Simulation summary

TaZr4Ca3N8 [R-3m]
functional: r2SCAN
bulk modulus: 208 GPa

BeB2S4 [I-4], (102) facet
functional: r2SCAN
surface energy: 0.59 J/m2

La3Cu3BiSb3 [C2]
functional: r2SCAN
magnetic moment: 0.00 μB/atom

(C2H6)(CH4)(HCl)2(PBrF2) [P-1]
functional: r2SCAN+rVV10
bulk modulus: 6 GPa

Ag2LiSbO4 [P2/m], temperature: 300, grain: 50
functional: r2SCAN
lattice thermal conductivity along c at 300 K by the Boltzmann equation in r2SCAN: 11.14 W/(m K)
share of the lattice thermal conductivity in r2SCAN at 300 K that is left in grains of 50 nm: 56 %

AlInHfY3Si4 [Pm]
functional: revTPSS
magnetic moment: 0.00 μB/atom

In2ScCu6Lu3O12 [C2/m]
functional: r2SCAN+U
bulk modulus: 137 GPa

NiRe3 [P6_3/mmc], (20-21) facet, spin-paired calculation
functional: r2SCAN
surface energy: 3.56 J/m2

GeP3 [R-3m]
functional: r2SCAN+D4
shear modulus: 41 GPa
Young's modulus: 100 GPa

BeCd2ZnAs8 [C222], carriers: holes, per-atom: 0.1
functional: r2SCAN
superconducting temperature with 0.1 holes per atom in r2SCAN: 14.3 K
superconducting temperature by anisotropic theory with 0.1 holes per atom in r2SCAN: 14.2 K
electron-phonon coupling λ with 0.1 holes per atom in r2SCAN: 1.52
logarithmic mean energy of the phonons that couple with 0.1 holes per atom in r2SCAN: 9.5 meV

ordered LuI2.5Cl0.5 [F222]
functional: r2SCAN
formation energy: -1.71 eV/atom

potassium nonachloroditungstate(III) [P6_3/m]
functional: r2SCAN+U+rVV10
formation energy: -1.60 eV/atom
measured: formation enthalpy = -2355 kJ/mol, or -1.743 eV/atom (298 K, combustion and solution calorimetry)

rutile hafnium oxide [P4_2/mnm]
functional: an optimally tuned hybrid with spin-orbit coupling
calculated band gap: 6.46 eV
measured: HfO2 (phase not stated): band gap = 5.8 eV

potassium indium tungstate [P-3m1]
functional: r2SCAN
shear modulus: 18 GPa
Young's modulus: 47 GPa

half-Heusler CoMnSb [F-43m]
functional: r2SCAN
largest atomic moment: 3.68 μB
magnetisation: 0.73 T
size of the spin polarisation at Fermi level: 68 %
lead of parallel spins over the best other order: 9.3 meV per magnetic atom
measured: saturation moment per atom = 1.33 μB (C1b)

1T-rhodium ditelluride
functional: vdW-DF-cx
volume: 23.6 Å³/atom
measured: RhTe2 (Pa-3): volume = 22.27 Å³/atom (diffraction)

Mn3Te [P-1]
functional: r2SCAN
density: 6.41 g/cm³
energy above competing phases: 317 meV/atom
cohesive energy: 2.98 eV/atom
states at Fermi level: 0.28 per eV per atom

ZnBa2P2 [Ibam]
functional: r2SCAN
magnetic moment: 0.00 μB/atom

InGeAsS [R3m]
functional: r2SCAN
bulk modulus: 24 GPa

ScSbS3 [R3m]
functional: vdW-DF-cx
formation energy: -1.11 eV/atom

Sr2HgTaO6 [P-1]
functional: r2SCAN+D3
volume: 14.0 Å³/atom

W2MgC3 [P6_3/mmc]
functional: linear response in r2SCAN
electron-phonon coupling λ: 0.91

AlZn12La [Fm-3c]
functional: LDA
density: 7.53 g/cm³
energy above competing phases: 29 meV/atom
states at Fermi level: 0.21 per eV per atom

ordered Ga0.2Al0.8 [I4/m], spin-orbit: if heavy
functional: phonons alone in r2SCAN, at 300 K
phonon-limited resistivity at 300 K: 3.57 μΩ cm
mean free path of electrons at 300 K in r2SCAN, with any correction for spin-orbit coupling: 17.0 nm